First-principles data

PBE+D3(BJ) run on trigonal Cd1 In2 O4 Si1 [P-3m1, No. 164] finished: mass density = 6.180 g/cm3, nearest-neighbor distance averaged over all atoms = 2.017 Å, a-axis length = 2.989 Å, unit-cell parameter c = 15.08 Å, mean distance between the silicon site and the 6 closest atoms = 1.919 Å
optB88-vdW run on tetragonal Os2 Si2 Th1 [I4/mmm, No. 139], uniaxial strain ∥ [001]: +1.5% finished: DOS within ~0.2 eV of EF = 0.542 states/eV per atom
DFT-PBEsol run on zinc-blende MnN [F-43m] finished: a-axis length = 4.204 Å, mass density = 6.164 g/cm3, nearest-neighbor distance averaged over all atoms = 1.820 Å, shortest Mn–X distance (X any atom) = 1.820 Å
DFT-r2SCAN run on orthorhombic Re1 W3 [Immm, No. 71] finished: V/N = 15.7 A^3/atom
DFT (LDA) run on trigonal Br1 C2 Y3 [P-3m1, No. 164], (0001)-plane biaxial strain: +1.5%, cell clamped out of plane (remark: doubtful: the gap is so narrow that the bands may be crossed or inverted) finished: computed smallest direct gap = 0.139 eV
PBE+D3 run on beta-Si₃N₄ [P6₃/m, No. 176], sheared by +1.5% between the [11-20] and [1-100] axes finished: electron effective mass = 0.49 m_0 [observed: Si3N4 (amorphous): electron mass 0.5 m_e (film, approximate value)]
revPBE run on monoclinic Fe1 Ni3 [C2/m, No. 12] finished: V/N = 11.4 A^3/atom [observed: Fe1 Ni3 (Pm-3m): volume 11.14 Å³/atom (diffraction)]
PET-MAD-S 1.6+D3(BJ) (machine-learned potential) run on monoclinic In1 N6 Sc5 [C2/m, No. 12] finished: E_f = -1.92 eV atom⁻¹
DFT-PBE run on trigonal In1 Li1 S2 [P3m1, No. 156] finished: elastic stiffness constant C33 = 45.33 GPa, elastic stiffness constant C44 = 10.35 GPa, Hill-averaged Poisson ratio = 0.306, longitudinal sound velocity vl (polycrystalline) = 3.969 km s⁻¹, S-wave velocity of the polycrystalline material = 2.098 km s⁻¹, Debye temperature derived from elastic moduli = 243.2 K
PET-OMAD-S (machine-learned potential) run on trigonal N1 Ti1 W1 [P3m1, No. 156], uniaxial strain ∥ [0001]: +1.5% finished: strain energy Es = 2.100 meV/atom, σ_uniaxial (tensile > 0) = 3.917 GPa
DFT-PBEsol run on Fe1 Mn1 S1 Se1, ultrathin sheet, uniaxially strained in-plane by +1.2%, normal to a shortest lattice vector (remark: doubtful) finished: E_vac − EF = 4.52 eV
PBE+D3(BJ) run on trigonal ordered In₀.₅Ga₀.₅P₀.₅Sb₀.₅ [P3m1, No. 156] finished: V/N = 27.1 A^3/atom
DFT-PBEsol run on NbWO4 [Cmmm], -0.8% uniaxial strain along [010] finished: V/N = 11.3 A^3/atom
PBE0 run on 2H-PbI2 [P-3m1], -3% biaxial strain in the (0001) plane finished: computed electronic band gap = 3.60 eV [observed: unstrained PbI2 (hexagonal, P-3m1): band gap 2.3 eV (300 K, direct)]
DFT-PBE run on orthorhombic ordered Hf₀.₅Zr₀.₅GeO₄ [Pmm2, No. 25], at the lattice parameters of HfZrTi₂O₈ finished: computed smallest direct gap = 1.031 eV
PBE+D3 run on monoclinic ordered GaTe₀.₃₇₅Se₀.₃₇₅S₀.₂₅ [Pm, No. 6], sheared by +2.25% between the [100] and [010] axes finished: computed electronic band gap = 0.58 eV